We ran GFN1-xTB (tight binding) on SnSiGe2 (Cm) (+1% biaxial strain in the (001) plane) and found that its volume is 25.5 Å³ per atom. We ran MACE-MPA-0 (machine-learned potential) on CuSO₄ (copper(II) sulfate) (F4̄3m) (at p = 1.5 GPa) and found that its volume is 19.9 Å³ per atom. As measured, CuSO4 (Pnma) at ambient pressure has a volume of 11.30 Å³/atom (diffraction). When AgCuO₄ (Amm2) is calculated with PBE, the volume is 10.9 Å³ per atom. We ran LDA on CrTiCN (P4/mmm) (remark: not the ground state) and found that its volume is 8.8 Å³ per atom. When rock-salt hafnium mononitride (Fm3̄m) is calculated with PET-MAD-S 1.6 (machine-learned potential), the volume is 11.6 Å³ per atom. Measurements on it find a volume of 11.53 Å³/atom (diffraction). When LiMo₂O₄ (Fd3̄m) is calculated with PBEsol, the volume is 10.2 Å³ per atom. We ran PET-OMAD-S (machine-learned potential) on MgZnO₂ (P3m1) (at p = 16 GPa) and found that its volume is 10.2 Å³ per atom. We ran PBE on MoW₃ (Fm3̄m) and found that its volume is 16.1 Å³ per atom. We ran PBEsol on NbPdSi₂ (P2₁/m) (at p = 6 GPa) and found that its volume is 14.4 Å³ per atom. We ran PBE on cubic caesium antimonide (-3% uniaxial deformation along [110]) and found that its volume is 50.3 Å³ per atom. When wurtzite aluminium phosphide (+2% uniaxial deformation along [11̄00]) is calculated with PBEsol+D3(BJ), the volume is 20.2 Å³ per atom. We ran PBE on beta-germanium(IV) nitride (-0.5% (0001) biaxial strain) and found that its volume is 12.8 Å³ per atom.